Computed values

Within isotropic Eliashberg theory in r²SCAN, Nb3Mo2Ru (Cmmm) is found to have a superconducting critical temperature T$_c$ from the isotropic Eliashberg equations of 0.2 K. Within GGA-PBEsol, Cu$_4$Bi$_5$S$_{10}$ (C2/m) is found to have a volume of 21.0 Å3/atom. Experimentally, it has a volume of 22.17 Å³/atom (diffraction). PaLaS$_4$ (R-3m) was studied in r²SCAN, where its bulk elastic modulus equals 85 GPa. VSbO$_4$ (Pnna) was studied in r²SCAN+rVV10, where its volume equals 12.3 Å3/atom. Within r²SCAN+rVV10, K2SnTe3 (Cmce) is found to have a bulk elastic modulus of 19 GPa. ScInS3 (I41/amd) was studied in r²SCAN, where its volume equals 23.4 Å3/atom. Within HSE, La$_2$GeH$_2$ (I4/mmm) is found to have a formation energy from the elements of -0.79 eV atom⁻¹. AlCu$_2$BSe$_4$ (I-4) (temperature: 300) was studied in HSE, where its component of the lattice thermal conductivity tensor along c at 300 K (DFT-HSE06, BTE) equals 4.78 W/m-K. Within r²SCAN, LaCo2B2 (I4/mmm) is found to have a volume of 13.2 Å3/atom. ScTi2O5 (C2/c) (pH: 7) was studied in a Pourbaix diagram (r²SCAN, with tabulated energies of ions and oxides), where its Pourbaix decomposition energy at pH 7 and 1.23 V equals 0.25 eV atom⁻¹, its fraction of non-O, non-H atoms dissolved or released as gas at pH 7 and 1.23 V equals 0.00 % and its volume of O-bearing solid corrosion products normalized to the volume of material consumed (pH 7, 1.23 V) equals 1.1. Within r²SCAN+rVV10, the (012) surface of HgIn2Te2 (P21/m) is found to have a surface energy per unit area of 0.38 J/m². Within r²SCAN, the Ru$_3$GdB$_2$(21-30) surface (P6/mmm) is found to have a WF of 3.55 eV.